Simulation summary

DFT-PBEsol predicts that chalcopyrite zinc germanium diarsenide has an energy of formation of -0.12 eV per atom. In the lab, it shows a formation enthalpy of -73.2 kJ/mol.
PET-OMat-S (machine-learned potential) gives orthorhombic ordered Ba0.5Sr0.5AuP (Imm2, no. 44) an energy of formation of -0.89 eV per atom.
DFT-PBEsol gives monoclinic Nb2Se3 (P21/m, no. 11) an energy of formation of -0.92 eV per atom.
DFT-PBEsol gives rhombohedral zinc metagermanate (R-3c, no. 167) an energy of formation of -1.44 eV per atom.
DFT-PBEsol predicts that hexagonal Al3AuMg3Si2 (P-62m, no. 189) has an energy of formation of -0.26 eV per atom.
DFT-PBEsol gives SrFe2SiP (I4mm) an energy of formation of -0.69 eV per atom.
OFR2 gives hexagonal BiPtSbZr6 (P-6, no. 174) an energy of formation of -0.68 eV per atom.
r2SCAN+D3(BJ) gives tetragonal Bi2Li2O2SSe (P4mm, no. 99) an energy of formation of -1.26 eV per atom.
DFT (LDA) predicts that trigonal C5PbSi4 (P3m1, no. 156) has an energy of formation of 0.25 eV per atom.
DFT-PBEsol gives tetragonal Fe6SbSi (P4/mmm, no. 123) an energy of formation of -0.14 eV per atom.
RPA@r2SCAN predicts that KNbO3 (P4mm) has an energy of formation of -2.69 eV per atom. In experiments on KNbO3 (orthorhombic perovskite, Amm2), the formation enthalpy is -1336 kJ/mol (powder, 298 K, oxide melt solution calorimetry with thermochemical cycle).
SevenNet-l3i5 (machine-learned potential) predicts that tetragonal ordered Mg0.5Cd0.5PbSb2 (I-4, no. 82) has an energy of formation of -0.03 eV per atom.
r2SCAN+D4 gives monoclinic AgBrCl (P21/m, no. 11) (remark: doubtful: it includes the strain energy of another functional's geometry) an energy of formation of -0.51 eV per atom.
DFT-HSE06 predicts that rhombohedral HgPbS4Zn2 (R3m, no. 160) has an energy of formation of -0.58 eV per atom.
DFT (LDA) gives Mo4S5Se3 (P3m1) (remark: doubtful: it includes the strain energy of another functional's geometry) an energy of formation of -0.91 eV per atom.
DFT-HSE06 predicts that monoclinic I4KPbTl (Cm, no. 8) has an energy of formation of -1.05 eV per atom.
PET-OMat-S (machine-learned potential) gives cubic GaRhRuZr (F-43m, no. 216) an energy of formation of -0.75 eV per atom.
r2SCAN+rVV10 predicts that monoclinic Co2FeTa2V (C2/m, no. 12) has an energy of formation of -0.12 eV per atom.
DFT-r2SCAN gives RaAuTeF (P4/nmm) an energy of formation of -2.01 eV per atom.
DFT-r2SCAN gives Sc2ZnAl (P4/mmm) an energy of formation of -0.47 eV per atom.
DFT-r2SCAN predicts that Ga4Sb3P (P-43m) has an energy of formation of -0.25 eV per atom.
DFT-PBEsol predicts that KLi2F3 (Immm) has an energy of formation of -2.87 eV per atom.
DFT (LDA) predicts that triclinic PZn (P-1, no. 2) has an energy of formation of -0.11 eV per atom.
MACE-MPA-0 (machine-learned potential) predicts that NbCuIn2 (P4/mmm) has an energy of formation of 0.04 eV per atom.